Calculated properties

| Crystal | Space group | Case | expt. | Functional | Volume [Å3/atom] |
|---|---|---|---|---|---|
| InNaO | P4/mmm, no. 123 | - | - | rev-vdW-DF2 | 17.3 |
| sudburyite (PdSb) | P6₃/mmc, no. 194 | - | volume = 20.10 Å³/atom (diffraction) | MACE-MPA-0 (machine-learned potential) | 21.1 |
| YNi₂B₂C | I4/mmm, no. 139 | - | - | DFT-PBE | 10.9 |
| FeCoB₂ | Amm2, no. 38 | - | - | DFT-PBEsol | 7.7 |
| rutile-type RuO₂ | - | - | volume = 10.45 Å³/atom (diffraction) | DFT (r2SCAN) | 10.4 |
| Sc3InAlN5 | Cm | - | - | PET-OMat-S (machine-learned potential) | 11.3 |
| VNbCB | R3m | - | - | DFT-PBE | 10.6 |
| CsGaOSe | Pmm2, no. 25 | - | - | DFT-PBEsol | 24.8 |
| SrPbTi₂O₆ | I-42m, no. 121 | at 12 GPa | - | MACE-MPA-0 (machine-learned potential) | 11.7 |
| GaAlN2 | P3m1 | +1% biaxial strain in the (0001) plane | - | PET-OMat-S (machine-learned potential) | 11.4 |
| Hf₂Zr₃Ti₂N₇ | C2/m, no. 12 | - | - | DFT-PBEsol | 11.0 |
| PbGeAs₂ | R3m, no. 160 | - | - | DFT-PBE | 30.0 |